DFT results

Formula & Space group & System & Method & Remark & Result & measured \\
\hline
8H-ZnS & P63mc & Se substituting for S (site 2 of 4), 1 in 24 & HSE06@PBE & - & calculated widest gap near the Fermi level 3.085 eV; calculated gap between filled and empty levels 3.085 eV & undoped ZnS (8H, P63mc): band gap = 3.83 eV \\
C38-type MnAlGe & - & silicon incorporated on the germanium sublattice (Si$_{\mathrm{Ge}}$), 25% Si doping & DFT (r2SCAN) & - & lattice constant a 3.838 Å; lattice constant c 5.945 Å; mean distance from the doped site to its 9 nearest neighbours 2.592 Å; change in volume per atom -1.621 % & - \\
ordered Ge$_{0.5}$Si$_{0.5}$O$_2$ & C222$_1$, orthorhombic & (110)-oriented surface, thickness t = 10.1 Å & DFT (PBE) & - & surface energy 0.99 J/m² & - \\
ordered Al$_{0.5}$Ga$_{0.5}$P & P$\bar{4}$m2, tetragonal & neutral gallium vacancy (V$_{\mathrm{Ga}}$) (site 2 of 2), 24 atoms per supercell & B3LYP & - & calculated gap between filled and empty levels 0.000 eV & - \\
ZrNb$_2$Ga$_9$ & C2/m, monoclinic & - & WC & - & density of states within about 0.4 eV of the Fermi level 0.228 states/eV per atom & - \\
β-Sn & - & (001)-oriented surface, thickness t = 4.0 Å & DFT (PBEsol) & doubtful & work function 4.60 eV & Sn (I41/amd): work function = 4.28 eV (photoelectric) \\
SnSSe & P6$_3$mc, hexagonal & 2D slab, 1L nanosheet & PBEsol+D3(BJ) & - & calculated band gap 0.91 eV & SnSSe (alloy, P-3m1): band gap = 1.59 eV (nanostructure, diffuse reflectance) \\
PdAuSn$_8$ & C222, orthorhombic & (010)-oriented surface, thickness t = 5.9 Å & DFT (PBE) & - & mean distance to the nearest neighbour 2.806 Å; distance between the film's outermost nuclei 2.765 Å; shortest distance between two atoms 2.796 Å & - \\
HfTiN & Pmn2$_1$, orthorhombic & (110)-oriented surface, thickness t = 8.0 Å & DFT (PBEsol) & - & mean distance to the nearest neighbour 2.072 Å; distance between the film's outermost nuclei 6.575 Å; shortest distance between two atoms 1.998 Å & - \\
TiNbCo$_4$ & F$\bar{4}$3m, cubic & neutral niobium vacancy (V$_{\mathrm{Nb}}$), 24 atoms per supercell & DFT (r2SCAN) & - & density of states within about 0.4 eV of the Fermi level 1.116 states/eV per atom; spin polarisation near the Fermi level -24.72 %; net spin moment of the cell 18.41 μB; largest spin moment on one atom 1.471 μB & - \\
W2Se3Te & Pmc21 & - & DFT-LDA & - & volume 20.9 Å³ per atom & - \\
zinc-blende CdS & - & (110)-oriented surface, thickness t = 16.8 Å & rSCAN & - & ionization energy 6.33 eV & CdS (phase not stated): ionisation energy = 6.7 eV (single crystal, (110) face, 1x1 surface) \\
rutile VO2 & P42/mnm & (100) surface, 4.6 Å film & DFT (PBE) & - & work function 5.52 eV & VO2 (P21/c): work function = 4.81 eV \\
In$_5$GaPAs$_5$ & Cm, monoclinic & - & revPBE & - & calculated band gap 0.00 eV & - \\
B1 PbS & - & (110)-oriented surface, thickness t = 8.5 Å & PW91 & - & electron affinity 3.31 eV & PbS (Fm-3m): electron affinity = 4.6 eV (300 K) \\
GaAlNP & P3m1, trigonal & (11$\bar{2}$0)-oriented surface, thickness t = 3.5 Å & MS2 & - & ionization energy 5.71 eV & - \\